formula, space group, method, result, experiment
CoGa2O4, Imma, r2SCAN+U, calculated electronic band gap 1.70 eV, "CoGa2O4 (spinel, Fd-3m): optical gap 3.55 eV (single crystal, ellipsometry)"
palmierite-type Sr3(PO4)2, -, rev-vdW-DF2, cell volume per atom 12.8 Å³/atom, volume 12.76 Å³/atom (diffraction)